Task: estimate the r²SCAN+U+rVV10 result for Rb₂LiCrBr₆ (space group P3̄m1, No. 164).
Answer: atomic volume 29 Å3/atom

Q: What does r²SCAN+rVV10 give for C₂₆H₁₈Br₄CuN₄O₂ (space group P1̄, No. 2)?
A: The atomic volume is 11 Å3/atom.

Task: estimate the r²SCAN result for MgPtIn₂ (space group Cmcm, No. 63).
Answer: atomic volume 21 Å3/atom

Task: estimate the r²SCAN result for DyV6Sn6 (space group P6/mmm).
Answer: atomic volume 18 Å3/atom

Q: What does r²SCAN give for Ba2Pd6As3 (space group P-62m)?
A: The atomic volume is 21 Å3/atom.

Task: estimate the r²SCAN result for Mn₆CoRu₅ (space group Immm, No. 71).
Answer: atomic volume 13 Å3/atom

Task: estimate the r²SCAN result for CaMgAuAl (space group Amm2).
Answer: atomic volume 22 Å3/atom

Task: estimate the r²SCAN result for FeNi₃Rh (space group P1, No. 1).
Answer: atomic volume 12 Å3/atom

Task: estimate the r²SCAN+rVV10 result for C11H12N4O7S (space group P1).
Answer: atomic volume 10 Å3/atom

Q: What does r²SCAN give for ZrFePH (space group P4/nmm, No. 129)?
A: The atomic volume is 11 Å3/atom.

Task: estimate the r²SCAN+U result for Na3Cr(BO3)(PO4) (space group P21/m).
Answer: atomic volume 11 Å3/atom

Task: estimate the r²SCAN+rVV10 result for Li₂Pb₂O₃ (space group P2₁/c, No. 14).
Answer: atomic volume 17 Å3/atom

Task: estimate the r²SCAN result for Fe₂MnGa (space group I4/mmm, No. 139).
Answer: atomic volume 13 Å3/atom

Q: What does r²SCAN give for Na2Mg3(SO4)3(OH)2·4H2O (space group Cmc21)?
A: The atomic volume is 10 Å3/atom.

Q: What does r²SCAN give for MgTaIr₂ (space group Pmmm, No. 47)?
A: The atomic volume is 16 Å3/atom.

Task: estimate the r²SCAN result for ScB₄ (space group P4/mbm, No. 127).
Answer: atomic volume 9 Å3/atom

Q: What does r²SCAN give for CaZrO₃ (space group Pnma, No. 62)?
A: The atomic volume is 12 Å3/atom.
Measurements on it find a volume of 12.87 Å³/atom (diffraction).

Q: What does r²SCAN give for La₆AgAu (space group I4/mmm, No. 139)?
A: The atomic volume is 33 Å3/atom.

Q: What does r²SCAN give for KGd(SO₄)₂·H₂O (space group P2₁/c, No. 14)?
A: The atomic volume is 13 Å3/atom.

Q: What does r²SCAN+U give for Fe₃Ti(PO₄)₆ (space group R3, No. 146)?
A: The atomic volume is 14 Å3/atom.

Task: estimate the r²SCAN result for Y₂Ir₅GaB₂ (space group P4/mbm, No. 127).
Answer: atomic volume 14 Å3/atom

Q: What does r²SCAN+rVV10 give for SrSeS₂ (space group C2/c, No. 15)?
A: The atomic volume is 27 Å3/atom.

Task: estimate the r²SCAN result for kappa-phase Zr₉Mo₄Fe.
Answer: atomic volume 20 Å3/atom

Task: estimate the r²SCAN+rVV10 result for SrSn5Cl12 (space group C2/m).
Answer: atomic volume 29 Å3/atom

Q: What does r²SCAN give for Ca2AgSn8 (space group P4/mmm)?
A: The atomic volume is 27 Å3/atom.

Task: estimate the r²SCAN result for Ti6GaAs2 (space group P-62m).
Answer: atomic volume 16 Å3/atom

Q: What does r²SCAN+U give for RaMn₂O₃ (space group Immm, No. 71)?
A: The atomic volume is 15 Å3/atom.

Q: What does r²SCAN+rVV10 give for Sr₂ScGaTe₅ (space group Cmc2₁, No. 36)?
A: The atomic volume is 32 Å3/atom.

Q: What does r²SCAN+rVV10 give for La₄SnBiSe₂ (space group P2/m, No. 10)?
A: The atomic volume is 32 Å3/atom.

Task: estimate the r²SCAN result for Mn3Pt (space group Pmmn).
Answer: atomic volume 15 Å3/atom
As measured, Mn3Pt (Pm-3m) has a volume of 14.08 Å³/atom (diffraction).

Task: estimate the r²SCAN+rVV10 result for Tl₃CeCl₇ (space group Cm, No. 8).
Answer: atomic volume 29 Å3/atom

Q: What does r²SCAN give for Ba6PtAu2S (space group R3)?
A: The atomic volume is 42 Å3/atom.